At the HSE06 level, PdTl₂Br₂Cl₄ (I4/mmm, no. 139) shows a mean atomic volume of 28.9 Å^3/atom.

According to r²SCAN, FrLuS₂ (R-3m, no. 166) has a mean atomic volume of 28.6 Å^3/atom.

According to HSE06, Ba2SrCaS4 (P2/m) has a mean atomic volume of 29.0 Å^3/atom.

At the HSE06 level, Zr2TaTiO8 (C222) shows a mean atomic volume of 13.5 Å^3/atom.

According to PBEsol, ZrTi₂SiO₈ (Cmmm, no. 65) has a mean atomic volume of 10.2 Å^3/atom.

According to r²SCAN, Cs₂MgI₄ (I4/mmm, no. 139) has a mean atomic volume of 46.7 Å^3/atom.

According to r²SCAN, Nb₃MoAl₂C₂ (P3m1, no. 156) has a mean atomic volume of 14.2 Å^3/atom.

At the PBEsol level, NiPd₅C₂ (C2, no. 5) shows a mean atomic volume of 12.3 Å^3/atom.

According to PET-OMat-S (machine-learned potential), LaPdGa (P-62m) has a mean atomic volume of 22.2 Å^3/atom.

Experimentally, Y (P63/mmc) has a volume of 33.18 Å³/atom (diffraction). According to HSE06, hcp yttrium (P6₃/mmc, no. 194) has a mean atomic volume of 33.7 Å^3/atom.

At the r²SCAN+rVV10 level, Zr₄Co₃RuSi₄ (P-1, no. 2) shows a mean atomic volume of 14.9 Å^3/atom.

According to rMS-RPBEl, Ba₃Hf₂MnO₉ (P-3m1, no. 164) has a mean atomic volume of 13.7 Å^3/atom.

At the r²SCAN level, Y₃PdZn₂ (P4/mmm, no. 123) shows a mean atomic volume of 22.2 Å^3/atom.

At the PBEsol level, Hf2Cu2GeSiSb2 (P-4m2) shows a mean atomic volume of 17.7 Å^3/atom.

According to PBEsol, CoPdPt₂Cu₁₀ (Pm, no. 6) has a mean atomic volume of 12.3 Å^3/atom.

According to r²SCAN, cesium bisulfide (I4/m, no. 87) has a mean atomic volume of 26.3 Å^3/atom.

At the PBEsol level, Ti12Al6C5N (P-31m) shows a mean atomic volume of 13.5 Å^3/atom.

At the SevenNet-0 (machine-learned potential) level, WInO4 (Cmmm) (remark: doubtful: it relaxed to a cell whose proportions differ from the given one's by over 8%) shows a mean atomic volume of 12.7 Å^3/atom.

According to PET-OMat-S (machine-learned potential), Co₃AgCu₃ (R3m, no. 160) has a mean atomic volume of 12.3 Å^3/atom.

At the PET-OMat-S (machine-learned potential) level, CoIr3 (Pm-3m) shows a mean atomic volume of 13.6 Å^3/atom.

According to PBEsol, ScInBiO₂ (I4mm, no. 107) has a mean atomic volume of 18.0 Å^3/atom.

At the LDA level, Cs₄CuAg₃O₄ (Fmm2, no. 42) shows a mean atomic volume of 24.5 Å^3/atom.

According to PET-OMAD-S (machine-learned potential), Mg₂InBi (Pmmn, no. 59) has a mean atomic volume of 24.6 Å^3/atom.

According to rVV10, chromic iodide (R-3, no. 148) has a mean atomic volume of 34.4 Å^3/atom.

According to r²SCAN+rVV10, ZrIr₂Co (C2/m, no. 12) has a mean atomic volume of 14.5 Å^3/atom.

According to r²SCAN, Ta4Mo2Zn3Ga (Amm2) has a mean atomic volume of 15.8 Å^3/atom.

According to rev-vdW-DF2, AlB₄P₃Sb₂ (R3m, no. 160) has a mean atomic volume of 16.1 Å^3/atom.

At the PBEsol level, BaCuTe₂ (P4/nmm, no. 129) shows a mean atomic volume of 29.4 Å^3/atom.

At the PET-OMat-S (machine-learned potential) level, Li₂Ba₂PSb (P-6m2, no. 187) shows a mean atomic volume of 29.1 Å^3/atom.

At the PBEsol level, In5AlAs4P2 (P1) shows a mean atomic volume of 26.1 Å^3/atom.

At the r²SCAN level, HfZrCo₂Zn (Imm2, no. 44) shows a mean atomic volume of 15.4 Å^3/atom.

According to PET-OMat-S (machine-learned potential), Mg₂Cd₄Te₃Se₃ (P1, no. 1) has a mean atomic volume of 32.1 Å^3/atom.